## orthorhombic MgCuVO₄ (magnesium copper vanadium oxide) (Cmcm), sulfur substitutional on oxygen (S_O) (4-fold site), on 1 of 16 sublattice sites
GW (G₀W₀@r2SCAN) results
calculated width of the largest electronic gap close to E_F: 2.407 eV
calculated electronic gap between occupied and empty levels: 2.407 eV

## tetragonal Ca-Al compound CaAl₄(1 0 0) surface (I4/mmm), slab thickness = 8.6 Å
HSE06 results
electron work function: 3.93 eV

## cubic YB₆ (yttrium boride) (Pm3̄m), bromine substitutional on boron (BrB), on 1 of 24 sublattice sites
LDA results
mean density of states in a window of roughly ±0.4 eV centred on E_F: 0.124 states/eV per atom

## tetragonal Sc-Zr-Zn compound Sc₄ZrZn (P4/mmm)
r²SCAN results
volume per atom: 22.6 Å³ per atom

## tetragonal O₅PV (P4/nmm), two-dimensional crystal, 1L
r2SCAN+D3(BJ) results
electron affinity: 6.07 eV

## orthorhombic ordered Cd₀.₂₅Hg₀.₇₅Se (Pmn2₁), phosphorus substitutional on selenium (PSe) (site 1 of 3), on 1 of 16 sublattice sites
MACE-MPA-0 (machine-learned potential) results
substitution energy E_sub: 0.96 eV

## monoclinic CaAg₂ZnF₈ (calcium silver zinc fluoride) (C2/m), (0 1 0) surface plane, slab thickness = 10.3 Å
LDA results
mean density of states in a window of roughly ±0.2 eV centred on E_F: 0.550 states/eV per atom

## SrCaZnAs2 (Cmc21)
r²SCAN results
unit cell dimension a: 4.272 Å
lattice parameter b: 16.63 Å
lattice parameter c: 7.063 Å

## monoclinic La₂W₃O₁₂ (lanthanum tungsten oxide) (C2/c)
HSE06 results
calculated width of the largest electronic gap close to E_F: 5.380 eV
calculated electronic gap between occupied and empty levels: 5.380 eV

## trigonal CeAl₂Ge₂ (cerium aluminum germanide) (P3̄m1), neutral cerium vacancy (VCe), periodic cell with 30 atoms
BEEF-vdW results
remark: doubtful
net μ_spin per cell: 5.67 μB

## tetragonal Ta-Cu-Zn compound TaCu₂Zn₃ (P4/mmm), neutral zinc vacancy (VZn) (14-fold site), 24 atoms per supercell, pure elements as reference
LDA results
remark: doubtful: it includes the strain energy of another functional's geometry
formation enthalpy: 2.34 eV

## HfRhNiZn (I-4m2), (100) surface, 8.1 Å film
r²SCAN results
mean nearest-neighbor separation: 2.591 Å
extent of the slab's atomic coordinates along the surface normal: 6.420 Å
separation of the closest pair of atoms: 2.526 Å

## RbMg4Sb3 (R-3m), neutral Sb vacancy (4-fold site), 32-atom cell, from the pure elements
optB88-vdW results
remark: doubtful: it includes the strain energy of another functional's geometry
formation enthalpy: 2.80 eV

## ZrNiSi (Imm2), Nb substituting for Zr (site 1 of 2), 1 in 8
HSEsol results
mean density of states in a window of roughly ±0.4 eV centred on E_F: 0.427 states/eV per atom

## rhombohedral V₂Pd₂C (vanadium palladium carbide) (R3̄m), (101̄1) surface plane, slab thickness = 4.9 Å
HSE12s results
mean density of states in a window of roughly ±0.2 eV centred on E_F: 0.578 states/eV per atom

## Cu3Au-type CrPt₃
GGA-PBEsol results
volume per atom: 14.4 Å³ per atom
experiment: volume 14.52 Å³/atom (diffraction)